Benchmark for C6H8BrNO (P21/c)

Volume. Calculations give 10.5 Å³/atom with r²SCAN+rVV10. Experiment gives 10.88 Å³/atom (295 K, diffraction).